Within LC-ωPBE, ZrRu<sub>2</sub>Si (space group Fm-3m) (at 1.5 GPa) is found to have a theoretical minimum vertical band gap of 5.206 eV.
B2 RuAl (space group Pm-3m) (-1.5% [111] uniaxial strain) was studied in GGA-PBEsol (remark: without LO-TO splitting), where its top zone-centre optical mode equals 344 cm^-1.
Within optB88-vdW, Ru<sub>2</sub>Ge (space group P-62m) is found to have a DOS near E<sub>F</sub> (about ±0.2 eV) of 0.884 states/eV per atom.
Sr<sub>3</sub>Bi<sub>2</sub> (space group R-3) was studied in r²SCAN, where its lowest optical phonon frequency at Γ (imaginary shown as negative) equals 48.45 cm^-1.
Within GGA-PBEsol, Ti<sub>5</sub>AlMo<sub>3</sub>Ni<sub>3</sub> (space group Cmm2) is found to have a DOS near E<sub>F</sub> (about ±0.4 eV) of 0.881 states/eV per atom, a Hill shear modulus of 52.68 GPa, a modulus of elasticity (Hill average) of 143.7 GPa, a maximum zone-centre vibrational frequency of the computational cell of 325.1 cm^-1, a VRH Poisson's ratio of 0.363 and a polycrystalline longitudinal elastic wave velocity v<sub>l</sub> of 5.856 km s⁻¹.
Within r²SCAN, ZnTlAlSe<sub>3</sub>Te (space group P1) (-0.5% (001) biaxial strain) is found to have a lowest optical phonon frequency at Γ (imaginary shown as negative) of 56.01 cm^-1.
Within PET-MAD-S 1.6 (machine-learned potential), Ti<sub>6</sub>MoAlC<sub>4</sub> (space group P-6m2) (remark: without LO-TO splitting) is found to have a top zone-centre optical mode of 631 cm^-1.
Hg2SeTe (space group I-42d) was studied in Stillinger-Weber (force field) (remark: without LO-TO splitting), where its top zone-centre optical mode equals 207 cm^-1.
La<sub>3</sub>AuGa<sub>2</sub> (space group P4/mmm) (-0.75% (001) biaxial strain) was studied in GGA-PBEsol, where its DOS near E<sub>F</sub> (about ±0.2 eV) equals 0.869 states/eV per atom, its strain energy per atom equals 0.654 meV atom⁻¹ and its direction-averaged in-plane stress σ<sub>ip</sub> (positive for tension) equals -0.398 GPa.
Within r2SCAN+SOC, ZrGeSb (space group P4/nmm) (+1% [001] uniaxial strain) is found to have an average volume per atom of 21 A^3/atom.
roquesite (CuInS<sub>2</sub>) was studied in PET-MAD-S 1.6 (machine-learned potential) (remark: without LO-TO splitting), where its top zone-centre optical mode equals 316 cm^-1. In the lab, it shows a highest zone-centre phonon of 328 cm⁻¹ (infrared spectroscopy).
Within HSE, MgZr3N (space group Pmmm) (at 12 GPa) is found to have a DOS near E<sub>F</sub> (about ±0.2 eV) of 0.414 states/eV per atom.
Mg5ZnS2Se2Te2 (space group P1) was studied in r²SCAN, where its ρ equals 3.462 g/cc, its average nearest-neighbor distance ⟨d<sub>NN</sub>⟩ equals 2.500 Å, its length of lattice vector a equals 7.268 Å, its b-axis lattice constant equals 7.269 Å, its lattice constant c equals 7.335 Å and its mean separation ⟨d⟩ between zinc and its 4 closest neighbors equals 2.488 Å.
Within PBEsol+DMFT, Fe4Pd5 (space group I4/mmm) is found to have a long-time d-shell moment in the paramagnet (maximum over sites) of 2.657 μ_B and a largest unscreened (instantaneous) d-shell local moment of 2.852 μ_B.
CoNi2 (space group I4/mmm) (+0.5% biaxial strain in the (001) plane) was studied in GGA-PBEsol (remark: without LO-TO splitting), where its top zone-centre optical mode equals 288 cm^-1.
In<sub>2</sub>CoSn (space group P6<sub>3</sub>/mmc) was studied in GGA-PBEsol, where its formation energy equals 0.2 eV per atom.
SrCaGe<sub>2</sub>Se<sub>4</sub> (space group P2/m) ((001) plane strained biaxially by +2.4%, remaining dimensions unchanged) was studied in HSE, where its theoretical band gap E<sub>g</sub> equals 1.9 eV.
Al<sub>2</sub>STe<sub>2</sub> (space group Imm2) was studied in r²SCAN, where its hole effective mass m<sub>h</sub>* harmonically averaged over directions equals 0.618 m_0.
InGa<sub>3</sub>P<sub>2</sub>Sb<sub>2</sub> (space group C2) was studied in GGA-PBEsol (remark: without LO-TO splitting), where its top zone-centre optical mode equals 350 cm^-1.
K<sub>2</sub>TeBr<sub>4</sub> (space group I4/mmm) (at the lattice parameters of K<sub>2</sub>TeI<sub>4</sub>) was studied in HSE, where its theoretical band gap E<sub>g</sub> equals 2.8 eV.
BaMg<sub>2</sub>CdGa (space group I4mm) was studied in OFR2, where its average volume per atom equals 27 A^3/atom.
Within HSE, CsLi2As (space group R-3m) is found to have a theoretical minimum vertical band gap of 1.202 eV.
Within rSCAN, GaAl<sub>2</sub>P<sub>2</sub>Sb (space group I-4m2) (-3.6% [001] uniaxial strain) is found to have a strain energy per atom of 7.562 meV atom⁻¹ and a σ<sub>uniaxial</sub> (tensile > 0) of -2.800 GPa.
B11 TiAu was studied in vdW-DF3-opt2, where its theoretical band gap E<sub>g</sub> equals 0.0 eV.
Within GGA-PBEsol, CoAuNi (space group I4mm) is found to have an average volume per atom of 13 A^3/atom.
HfNiBi (space group F-43m) (+3% biaxial strain in the (110) plane) was studied in SevenNet-0 (machine-learned potential), where its average volume per atom equals 21 A^3/atom.
PtAuAg2 (space group R3m) was studied in HSE, where its DOS near E<sub>F</sub> (about ±0.2 eV) equals 0.273 states/eV per atom and its average v<sub>F</sub> equals 11.57 10⁵ m/s.
Within r²SCAN, CdHgZn<sub>5</sub>S<sub>7</sub> (space group R3m) is found to have a hole effective mass m<sub>h</sub>* harmonically averaged over directions of 0.566 m_0.
ordered CdS<sub>0.8</sub>Se<sub>0.2</sub> (space group Cm) (+4.5% [010] uniaxial strain) was studied in GGA-PBEsol (remark: without LO-TO splitting), where its top zone-centre optical mode equals 288 cm^-1.
Within r²SCAN, Sn2Si3 (space group Imm2) (at 4.5 GPa) is found to have a length of lattice vector a of 4.058 Å, a b-axis lattice constant of 4.099 Å, a lattice constant c of 29.02 Å, a ρ of 4.427 g/cc, an average nearest-neighbor distance ⟨d<sub>NN</sub>⟩ of 2.468 Å and a minimum first-shell coordination distance d<sub>min</sub> of Si of 2.375 Å.
La3CoSn (space group Pm-3m) was studied in SevenNet-l3i5 (machine-learned potential) (remark: without LO-TO splitting), where its top zone-centre optical mode equals 151 cm^-1.
LaInO<sub>3</sub> (space group P6<sub>3</sub>/mmc) was studied in r²SCAN, where its average volume per atom equals 16 A^3/atom. In experiments on LaInO3 (Pnma), the volume is 13.97 Å³/atom (295 K, diffraction).